## trigonal Se, Bi$_{\mathrm{Se}}$ center, 3.7% Bi
DFT (LDA) results
remark: doubtful
net spin moment of the cell: 0.175 μB
largest spin moment on one atom: 0.029 μB

## GaAlO3 (R-3), Pb substituting for Ga, 1 in 8
DFT-PBEsol results
lattice constant a: 4.950 Å
lattice constant c: 13.38 Å
mean distance from the doped site to its 6 nearest neighbours: 2.268 Å
change in volume per atom: 3.572 %

## orthorhombic NiCoGe$_{2}$(010) (Pmc2$_{1}$, no. 26), 6.0 Å film
rev-vdW-DF2 results
density of states within about 0.2 eV of the Fermi level: 0.483 states/eV per atom

## cubic Laves phase Zn$_{2}$Mg, H$_{\mathrm{i}}^{0}$ center, 24-atom cell
DFT-r2SCAN results
largest shift of a host atom: 0.092 Å

## rhombohedral NiO (R$\bar{3}$m, no. 166)
DFT-PBE results
calculated widest gap near the Fermi level: 1.190 eV
calculated gap between filled and empty levels: 1.190 eV
lab value: band gap = 4.0 eV (powder, O K-edge x-ray emission and absorption)

## NaLi3PbO4 (P-1)
DFT-PBEsol results
shear modulus (Hill average): 37.85 GPa
Young's modulus (Hill average): 96.60 GPa
highest zone-centre vibration of the computed cell: 598.5 cm⁻¹
Poisson's ratio (Hill average): 0.276
longitudinal speed of sound in a polycrystal: 4.832 km/s
transverse speed of sound in a polycrystal: 2.688 km/s

## trigonal WSTe (P$\bar{3}$m1, no. 164), sheet, 1 layer
rev-vdW-DF2 results
formation energy: -0.33 eV per atom

## monoclinic NiRuSi$_{2}$(100) (P2$_{1}$, no. 4), 9.1 Å film
DFT-PBE results
work function: 4.47 eV

## orthorhombic Al$_{2}$Mg(010) (Cmmm, no. 65), 6.3 Å film
DFT-r2SCAN results
work function: 3.98 eV

## rock-salt MgS (Fm-3m)
DFT-PBEsol results
calculated band gap: 2.73 eV

## Ruddlesden-Popper PbBa$_{2}$O$_{4}$(001), 6.6 Å film
PBE+D3 results
remark: doubtful: it includes the strain energy of another functional's geometry
surface energy: 0.70 J/m²

## tetragonal NbLaO$_{4}$, Ar$_{\mathrm{i}}^{0}$ center, 24-atom cell
DFT-r2SCAN results
largest shift of a host atom: 0.564 Å

## trigonal GaIn$_{3}$TeSe$_{3}$ (P3m1, no. 156), In$_{\mathrm{Te}}^{0}$ center, 32-atom cell
PBE+D4 results
remark: doubtful: the moment doesn't fit the electron count, so bands are partly filled on this k-mesh
calculated gap between filled and empty levels: 0.000 eV

## In4Ga3AlN8 (Pm)
DFT-PBE results
volume: 13.7 Å³ per atom

## monoclinic W$_{2}$ZnMgO$_{8}$ (P2, no. 3), substitutional vanadium impurity at the W site (site 1 of 2), 1 in 8
DFT-r2SCAN results
substitution energy: 2.18 eV

## CsCl-type HgCa
DFT-PBEsol results
density of states within about 0.4 eV of the Fermi level: 0.596 states/eV per atom

## orthorhombic Al$_{4}$PAs$_{2}$Sb (Pmm2, no. 25)
MACE-MPA-0 (machine-learned potential) results
volume: 24.0 Å³ per atom

## rock salt RbBr(001), 13.6 Å film
DFT-HSE06 results
ionization energy: 6.61 eV

## cubic Si$_{4}$GeC$_{3}$ (P$\bar{4}$3m, no. 215), P$_{\mathrm{Ge}}$ center, 1 in 4
vdW-DF2 results
remark: doubtful: it includes the strain energy of another functional's geometry
substitution energy: -2.13 eV

## rhombohedral Zn$_{2}$HgCd$_{2}$S$_{5}$ (R3m, no. 160)
MACE-MPA-0 (machine-learned potential) results
shear modulus (Hill average): 18.75 GPa
Young's modulus (Hill average): 50.50 GPa
elastic constant C11: 83.18 GPa
elastic constant C12: 38.37 GPa
elastic constant C13: 37.30 GPa
elastic constant C33: 103.7 GPa

## rhombohedral ScFeO$_{3}$ (R32, no. 155), V$_{\mathrm{O}}^{0}$ center (next to 2 Fe), 40-atom cell, from the pure elements
DFT-r2SCAN results
remark: doubtful: it includes the strain energy of another functional's geometry
formation energy: 4.97 eV

## GeBi2Te4, sheet, under +3% of biaxial strain in its plane
DFT-PBEsol results
calculated gap between filled and empty levels: 0.031 eV

## monoclinic AlScGaInO$_{6}$ (Cm, no. 8)
DFT-PBE results
mean distance from Al to its 4 nearest neighbours: 1.838 Å
mean distance from Sc to its 4 nearest neighbours: 1.959 Å

## epsilon-In$_{2}$S$_{3}$(0001), 5.8 Å film
DFT (LDA) results
electron affinity: 4.82 eV

## TaNb3AsP3 (Cm)
PET-MAD-S 1.6 (machine-learned potential) results
remark: without LO-TO splitting
highest zone-center phonon: 378 cm⁻¹

## tetragonal ordered Ge$_{0.5}$Si$_{0.5}$S$_{2}$ (I$\bar{4}$, no. 82), Cl$_{\mathrm{S}}$ center, 1 in 20
DFT (LDA) results
net spin moment of the cell: 1 μB
largest spin moment on one atom: 0.391 μB

## VO$_{2}$(R), (100)-oriented surface, 11.5 Å film
DFT (LDA) results
remark: doubtful: it includes the strain energy of another functional's geometry
surface energy: 1.09 J/m²

## cubic CaCl$_{2}$(111) (Fm$\bar{3}$m, no. 225), 11.5 Å film
SCAN results
calculated band gap: 5.66 eV
lab value: bulk CaCl2 (Pnnm): band gap = 10.5 eV (single crystal, XPS and quantum yield)

## trigonal SnZr$_{2}$Ba$_{3}$O$_{9}$ (P$\bar{3}$m1, no. 164)
LAK results
remark: doubtful: it includes the strain energy of another functional's geometry
formation energy: -3.30 eV per atom

## CdZn4Se5 (Cm), P substituting for Se (site 5 of 5), 1 in 15
DFT-r2SCAN results
remark: doubtful: the moment doesn't fit the electron count, so bands are partly filled on this k-mesh
net spin moment of the cell: 0.558 μB
largest spin moment on one atom: 0.123 μB

## monoclinic Ti$_{2}$ZrHfO$_{8}$ (Pm, no. 6), V$_{\mathrm{O}}^{0}$ center (site 1 of 8), 24-atom cell, from the pure elements
DFT-PBE results
formation energy: 6.29 eV

## monoclinic ordered Sn$_{0.1875}$Si$_{0.125}$Ge$_{0.6875}$ (Pm, no. 6)
DFT (LDA) results
volume: 23.5 Å³ per atom